Task: estimate the PBEsol result for ordered Ga$_{0.5}$Al$_{0.5}$N [P3m1] ((0001) plane strained biaxially by +1%).
Answer: strain energy 2.875 meV atom⁻¹ and average of the two in-plane principal stresses (tension taken as positive) 4.295 GPa

Task: estimate the PBEsol result for L12 ScPd$_{3}$.
Answer: electron-phonon resistivity at 300 K 12 μΩ cm

Q: What does HSE06 give for B1 barium monosulfide ((001) plane strained biaxially by +0.8%)?
A: The theoretical E$_{gap}$ is 3.1 eV.
In experiments on unstrained BaS (Fm-3m), the band gap is 4.0 eV.

Task: estimate the LDA result for L12 NbIr$_{3}$.
Answer: density of states within about 0.2 eV of the Fermi energy 0.390 states/eV per atom, mean magnitude of the group velocity on the Fermi surface 6.249 10⁵ m/s, G$_{VRH}$ 230.2 GPa, E$_{VRH}$ 570.6 GPa, stiffness matrix element C11 595.8 GPa and stiffness matrix element C12 249.1 GPa

Q: What does PBEsol give for fcc copper (external pressure of 16 GPa)?
A: The electron-phonon coupling constant λ is 0.102 and the electron MFP at room temperature is 47.38 nm.
In experiments on Cu (Fm-3m) at ambient pressure, the electron–phonon coupling constant is 0.13 (tunnelling).

Task: estimate the PBEsol result for wurtzite zinc telluride [P6$_{3}$mc] ((0001) plane strained biaxially by -3.6%).
Answer: unit-cell edge length a 4.126 angstrom, c-axis lattice parameter 7.194 angstrom, theoretical density 6.042 g cm⁻³, ⟨d$_{NN}$⟩ 2.578 angstrom, shortest Te–X distance (X in the first shell) 2.578 angstrom and longest center-to-vertex distance in the Te coordination polyhedron 2.612 angstrom
When unstrained ZnTe (wurtzite, P63mc) is measured, a = 4.31, c = 7.09 Å (298 K). When unstrained ZnTe (zincblende, F-43m) is measured, the density is 5.636 g/cm³.

Task: estimate the PET-MAD-S 1.6+D3(BJ) (machine-learned potential) result for BaHgO$_{2}$ [R$\bar{3}$m] ((0001) plane strained biaxially by -0.5%).
Answer: volume 23 Å3/atom
Experiment gives unstrained BaHgO2 (P6322) a volume of 20.59 Å³/atom (diffraction).

Task: estimate the PBE result for zinc-blende SiGe [F-43m] (-1.6% biaxial strain in the (001) plane) (remark: without LO-TO splitting).
Answer: top zone-centre optical mode 409 cm⁻¹
Experimentally, Si0.5Ge0.5 (diamond-type random alloy, Fd-3m) has a highest zone-centre phonon of 490 cm⁻¹ (film, 300 K, Raman scattering).